DFT (PBEsol) predicts that ordered W1.5Mo1.5Al [R32, rhombohedral] has a theoretical electronic band gap of 0.00 eV.
HSEsol+SOC predicts that Ge2SnS2Te [P3m1, trigonal] has a theoretical electronic band gap of 0.40 eV.
evGW@r²SCAN gives Sb2SnSe5 [P1, triclinic] (biaxially strained by -2.4% in the (001) plane) a theoretical electronic band gap of 2.49 eV.
hybrid DFT (HSE06) predicts that ZnCd2CaSe4 [R3m, rhombohedral] (at p = 2 GPa) has a theoretical electronic band gap of 1.83 eV.
DFT (PBEsol) predicts that PtRu5 [P-62m, hexagonal] has a theoretical electronic band gap of 0.00 eV.
rev-vdW-DF2 predicts that Li2CdSnBr6 [R3] (+1.5% biaxial strain in the (10-10) plane, other dimensions held) has a theoretical electronic band gap of 2.34 eV.
r²SCANh predicts that AuSr2O2Br [R-3m, rhombohedral] (in the unit cell of Sr2AuO2Cl) has a theoretical electronic band gap of 3.56 eV.
DFT (PBEsol) gives CuAu3Hf2 [P4mm, tetragonal] a theoretical electronic band gap of 0.00 eV.
DFT (r2SCAN) gives Ga2AuAlBa [Imm2, orthorhombic] a theoretical electronic band gap of 0.00 eV.
hybrid DFT (HSE06) gives Sc6SiGe2Se3 [C2/m, monoclinic] a theoretical electronic band gap of 0.00 eV.
In experiments on MgTe (P63mc), the band gap is 3.49 eV (β, wurtzite, direct). hybrid DFT (HSE06) predicts that wurtzite MgTe [P63mc] has a theoretical electronic band gap of 3.30 eV.
r²SCAN+rVV10 gives NiScC2 [P4/nmm, tetragonal] a theoretical electronic band gap of 0.00 eV.
r²SCAN+D3(BJ) gives ZnAgCuGeS4 [I-4, tetragonal] (+3.38% shear, axes [110] and [001]) a theoretical electronic band gap of 0.78 eV.
hybrid DFT (HSE06) predicts that ordered BaHf0.5Zr0.5O3 [Fm-3m, cubic] has a theoretical electronic band gap of 4.92 eV.
Measurements on InP (P63mc) find a band gap of 1.42 eV (nanostructure, 300 K, photoluminescence). B3PW91 gives WZ indium monophosphide (uniaxial strain ∥ [1-100]: +1.5%) a theoretical electronic band gap of 1.56 eV.
SCAN0 gives ordered Ga0.5Al0.5P0.5As0.5 [R3m, rhombohedral] a theoretical electronic band gap of 2.93 eV.
LC-ωPBE predicts that SnPb4Se3Te2 [R3m, rhombohedral] has a theoretical electronic band gap of 4.15 eV.
hybrid DFT (HSE06) gives RbNa2CuO2 [Pnnm] a theoretical electronic band gap of 3.18 eV.
HSEsol+SOC gives Al4HgIn3Zn4 [I4mm, tetragonal] a theoretical electronic band gap of 0.00 eV.
r²SCAN+SOC gives AuCrLu2C [P4/mmm, tetragonal] (at p = 4 GPa) a theoretical electronic band gap of 0.00 eV.
evGW0@r²SCAN predicts that B3As2Sb [I-4m2, tetragonal] (biaxially strained by -2% in the (001) plane) has a theoretical electronic band gap of 1.29 eV.
HSE12s gives CuIrLi4 [I422, tetragonal] a theoretical electronic band gap of 0.00 eV.
HSE03 gives Ni5Ti [Cmmm, orthorhombic] a theoretical electronic band gap of 0.00 eV.
hybrid DFT (HSE06) gives Ru2YB2 [I4/mmm, tetragonal] a theoretical electronic band gap of 0.00 eV.
HISS+SOC gives Al2InBAs4 [Amm2, orthorhombic] (in the unit cell of InAl2BP4) a theoretical electronic band gap of 0.92 eV.
hybrid DFT (HSE06) gives ordered AlP0.25As0.75 [P3m1, trigonal] (in the unit cell of Ga4PAs3) a theoretical electronic band gap of 2.37 eV.
hybrid DFT (HSE06) gives Ba2ZrTiN4 [I-4] (on the lattice of Ba2HfZrN4) a theoretical electronic band gap of 2.98 eV.
DFT (r2SCAN) gives Ru2GeGa [P4/mmm, tetragonal] a theoretical electronic band gap of 0.00 eV.
evGW@r²SCAN predicts that Ga3BP4 [R3m, rhombohedral] (uniaxial strain ∥ [0001]: -2%) has a theoretical electronic band gap of 1.71 eV.
hybrid DFT (HSE06) predicts that AlCuV [P4/nmm, tetragonal] has a theoretical electronic band gap of 0.00 eV.
LDA (VWN) predicts that Rh5Mg [P-62m, hexagonal] has a theoretical electronic band gap of 0.00 eV.
hybrid DFT (HSE06) gives BaAs [C2/m, monoclinic] (remark: doubtful) a theoretical electronic band gap of 0.49 eV.